DFT results

1. anatase HfO2 (No. 141): SevenNet-0 (machine-learned potential) elastic Debye temperature θD 335.7 K; vs experiment: HfO2 (P21/c): Debye temperature = 484 K (polycrystal, from elastic constants, from sonic-resonance elastic moduli)
2. BAlAsSb (No. 25): LAK (remark: doubtful) mean density of states in a window of roughly ±0.2 eV centred on EF 0.023 states/eV per atom
3. monoclinic YNbO4: PBEsol theoretical Eg (direct) 3.741 eV; vs experiment: band gap = 4.1 eV
4. SnWS5 (tin tungsten sulfide) (No. 5): r²SCAN orientationally averaged effective hole mass (harmonic average) 0.285 mₑ
5. ordered In0.5Ga0.25Al0.25As (No. 25), at the lattice parameters of In2GaAlSb4: PET-MAD-S 1.6+D3(BJ) (machine-learned potential) bulk modulus B0 22 GPa
6. Se5S (P1), +1% uniaxial strain along [001]: rev-vdW-DF2 orientationally averaged effective hole mass (harmonic average) 0.330 mₑ, E(ε) − E(0) 0.311 meV/atom, σ (uniaxial, tension positive) 0.452 GPa
7. GaAlO3 (P1), on the lattice of InAlO3: PBE0@PBE theoretical band gap 4.01 eV; vs experiment: GaAlO3 (alloy, R-3c): band gap = 6.45 eV (film, XPS energy-loss onset)
8. Ti3SiGe4 (P3m1), on the lattice of Sn3SiGe4: r²SCAN theoretical Eg (direct) 0.379 eV
9. GaAs (gallium arsenide) (No. 194): PBE+D3 average volume per atom 19.3 Å³/atom; vs experiment: GaAs (F-43m): volume = 22.59 Å³/atom (diffraction)
10. MoN (P63/mmc): LDA (VWN) D(EF) 0.366 states/eV per atom
11. Co-Ag-Cu compound Co2AgCu3 (No. 6): PBEsol ⟨dNN⟩ (Co site, 12-fold coordination) 2.559 angstrom
12. CrMn3Te4 (chromium manganese telluride) (No. 12): r²SCAN net spin moment 0.12 μB per atom
13. SnC (Imm2): rev-vdW-DF2 a 2.866 angstrom, b 3.496 angstrom, c-axis length 21.39 angstrom, density 6.077 g/cm^3, average nearest-neighbor distance ⟨dNN⟩ 2.024 angstrom, min. NN distance for Sn 2.161 angstrom
14. α-AuO2F6, at 2 gigapascals: optB88-vdW average volume per atom 11.9 Å³/atom; vs experiment: AuO2F6 (P-1) at ambient pressure: volume = 13.06 Å³/atom (diffraction)
15. Bi2Se (bismuth selenide) (No. 164), +1% equibiaxial strain in (10-10): r²SCAN average in-plane normal stress (+ tensile, − compressive) 0.555 GPa
16. W-Os-Al compound WOs2Al (No. 225): PBEsol average volume per atom 14.3 Å³/atom